Simulation summary

## tetragonal silver(I,III) oxide in P42/mmc
SCAN+rVV10 results
density of states within about 0.2 eV of the Fermi energy: 0.435 states/eV per atom
average electron speed at the Fermi level: 3.595 10⁵ m/s

## tetragonal In2AlP2As in I-4m2, at 2 GPa
r²SCAN results
remark: without LO-TO splitting
highest phonon wavenumber at q = 0 (without LO–TO splitting): 413 cm^-1

## gallium antimonide
LDA results
remark: doubtful: the gap is so narrow that the bands may be crossed or inverted
computed minimum direct energy gap: 0.081 eV
experiment: band gap = 0.7 eV (cubic, 300 K)

## tetragonal La2ScInN in P4/mmm
GGA-PBEsol results
volume: 23.3 Å3/atom

## cubic NbCoNiAl in F-43m
HSE results
remark: doubtful
volume: 13.4 Å3/atom

## monoclinic La4PdPtSi6 in C2
SCAN results
remark: doubtful: it includes the strain energy of another functional's geometry
mixing enthalpy with respect to Imm2 La2PdSi3 and Imm2 La2PtSi3: -1.020 meV per atom

## Sr6SnO8 in Fm-3m
MACE-MPA-0 (machine-learned potential) results
volume: 17.8 Å3/atom

## monoclinic ScGaN2 in Cm, +2% uniaxial strain along [010]
r²SCAN results
strain energy: 2.974 meV per atom
applied uniaxial stress (σ > 0 for tension): 3.749 GPa

## CdZn2S2Te in Imm2, on the lattice of MgZn2S2Te
r²SCAN results
computed minimum direct energy gap: 1.267 eV

## orthorhombic Ga5PAs3Sb in Imm2
LDA results
remark: without LO-TO splitting
highest phonon wavenumber at q = 0 (without LO–TO splitting): 349 cm^-1

## monoclinic HgPbSn2Te4 in P2/m
GGA-PBEsol results
bulk modulus: 47 GPa

## tetragonal CdZn3O4 in P-4m2, on the lattice of MgZn3O4
TASK results
computed bandgap energy: 1.33 eV
experiment: CdZn3O4 (alloy, P63mc): band gap = 2.46 eV (film, near-band-edge luminescence)